First-principles data

Compound; Symmetry; System; measured; Theory; Remark; Result
CrMoPt8; P4/m; -; -; BEEF-vdW; doubtful: the cell isn't fully relaxed; formation energy from the elements -0.18 eV atom⁻¹
TlSbF4; C2; +2% biaxial strain in the (001) plane; unstrained TlSbF4 (P21/c): volume = 18.04 Å³/atom (diffraction); HSE06; -; mean atomic volume 22.4 A^3/atom